crystal, space group, system, theory, remark, result, measured
rhombohedral ZrWC2, R-3m, -, RPBE, -, average DOS within approximately ±0.4 eV of the Fermi level 0.292 states/eV per atom, -
trigonal HfZr2W3N6, P3, -, r²SCAN, -, average DOS within approximately ±0.4 eV of the Fermi level 0.150 states/eV per atom; excess enthalpy over a mechanical mixture of P-6 HfWN2 and P-6 ZrWN2 -0.341 meV per atom, -
YScIn2N4, P4/mmm, "neutral Y-on-Sc antisite, 32-atom cell", TPSS, -, average DOS within approximately ±0.4 eV of the Fermi level 0.014 states/eV per atom, -
triclinic TaWS4, P1, -, r²SCAN+rVV10, -, average DOS within approximately ±0.4 eV of the Fermi level 0.374 states/eV per atom, -
monoclinic NbZrTi2Si4, Pm, -, PBE, -, average DOS within approximately ±0.4 eV of the Fermi level 0.446 states/eV per atom, -
NbMo2CN2, P3m1, "neutral N interstitial, 24-atom cell", LDA, -, average DOS within approximately ±0.4 eV of the Fermi level 0.319 states/eV per atom, -
rhombohedral lithium aluminide, R-3m, "neutral lithium antisite on the aluminum site, +2% biaxial strain in the (111) plane, 32-atom supercell", PBE, -, average DOS within approximately ±0.4 eV of the Fermi level 0.174 states/eV per atom, -
monoclinic Hf3Zr2N5, C2/m, -, r²SCAN, -, average DOS within approximately ±0.4 eV of the Fermi level 0.305 states/eV per atom, -
NiAs-type platinum monobismuthide, P63/mmc, "substitutional lead on the bismuth site, 1 of 16 replaced", PBE, -, average DOS within approximately ±0.4 eV of the Fermi level 0.449 states/eV per atom, -
W2C, P-31m, "neutral W vacancy, 27-atom cell", SCAN, -, average DOS within approximately ±0.4 eV of the Fermi level 0.452 states/eV per atom, -
tetragonal ZrTiCoSi2, I-4m2, "neutral cobalt vacancy defect, periodic cell with 25 atoms", PBE, -, average DOS within approximately ±0.4 eV of the Fermi level 0.863 states/eV per atom, -
6R-calcium disilicide, R-3m, "substitutional aluminum on the silicon site (site 1 of 2), with 6.25% aluminum", PBEsol, -, average DOS within approximately ±0.4 eV of the Fermi level 0.204 states/eV per atom, -
simple cubic germanium, -, "neutral vacancy, periodic cell with 32 atoms", PBE, -, average DOS within approximately ±0.4 eV of the Fermi level 0.467 states/eV per atom, -
triclinic NbWMo2S8, P1, "neutral sulfur vacancy defect (site 1 of 8), periodic cell with 24 atoms", r²SCAN+D3(BJ), -, average DOS within approximately ±0.4 eV of the Fermi level 0.271 states/eV per atom, -
orthorhombic PbSnTe2, Pmma, -, PBEsol, -, average DOS within approximately ±0.4 eV of the Fermi level 0.159 states/eV per atom, -
La5Bi3, P63/mcm, -, PBEsol, doubtful, average DOS within approximately ±0.4 eV of the Fermi level 1.009 states/eV per atom, -
bilayer iridate Sr3Ir2O7, Ccce, "neutral strontium vacancy defect (8-fold site), periodic cell with 48 atoms", PBE, doubtful, average DOS within approximately ±0.4 eV of the Fermi level 0.583 states/eV per atom, -
TiWAlSn3, Cc, -, PBEsol+SOC, -, average DOS within approximately ±0.4 eV of the Fermi level 0.576 states/eV per atom, -
trigonal ZrMoS3Te, P3m1, "substitutional hafnium on the zirconium site, 1 of 4 replaced", PBE, doubtful, average DOS within approximately ±0.4 eV of the Fermi level 0.454 states/eV per atom, -
W2AlN, P63/mmc, -, r²SCAN, -, average DOS within approximately ±0.4 eV of the Fermi level 0.481 states/eV per atom, -
breithauptite (nickel monoantimonide), -, -, PBEsol, -, average DOS within approximately ±0.4 eV of the Fermi level 0.525 states/eV per atom, -
trigonal Co2Cu, P-3m1, "substitutional iron on the cobalt site (site 1 of 4), with 12.5% iron", PBEsol, -, average DOS within approximately ±0.4 eV of the Fermi level 0.890 states/eV per atom; spin polarisation near the Fermi level -49.86 %; cell spin magnetic moment 13.21 μB; maximum site-projected spin moment 2.242 μB, -
tetragonal Na2Al2SiGe, P4mm, "substitutional titanium on the sodium site (next to 4 Al, 4 Ge, 4 Na and 1 Si), 1 of 8 replaced", PBE, -, average DOS within approximately ±0.4 eV of the Fermi level 0.283 states/eV per atom; spin polarisation near the Fermi level 18.92 %; cell spin magnetic moment 1.907 μB; maximum site-projected spin moment 0.913 μB, -
tetragonal iron hemiboride, I4/mcm, -, revPBE, -, average DOS within approximately ±0.4 eV of the Fermi level 0.802 states/eV per atom; spin polarisation near the Fermi level -10.23 %; maximum site-projected spin moment 1.812 μB, "ordered moment 1.9 μB (tetragonal CuAl2-type, for Fe)"